DFT results

[PBEsol] Ba1 In1 Pd1 Zn2 (space group I4mm): density of states within about 0.2 eV of the Fermi level = 0.571 states/eV per atom, shear modulus (Hill average) = 11.80 GPa, Young's modulus (Hill average) = 33.21 GPa, elastic constant C11 = 109.3 GPa, elastic constant C12 = 15.91 GPa, elastic constant C13 = 51.56 GPa
[SevenNet-l3i5 (machine-learned potential)] Ba1 I2 O4 (space group Ccce): volume = 23.5 Å³/atom
[PBEsol] MoPt2-type VPt2 (space group Immm): electron-phonon coupling constant λ = 0.368, electrons' mean free path at 300 K = 7.564 nm
[PBEsol] Ba1 K2 O8 W2 (space group R-3m) (remark: doubtful): hole mass (harmonic mean over directions) = 3.997 m_e
[G0W0+BSE] calcium hexafluoroplumbate (space group Fm-3m), at 8 gigapascals: binding energy of the lowest direct exciton = 3.006 eV, energy of the lowest bright exciton = 5.902 eV, refractive index at 589 nm with excitons = 1.451
[SevenNet-0 (machine-learned potential)] chalcopyrite silver indium sulfide (space group I-42d): volume = 25.4 Å³/atom [measured: volume = 24.16 Å³/atom (diffraction)]
[HSE06] Ag2 Al1 B1 S4 (space group I-4): computed band gap = 3.23 eV
[r²SCAN-L] O2 Rb1 Sc1 (space group P4/nmm) (remark: doubtful): electron effective mass = 1.15 m_e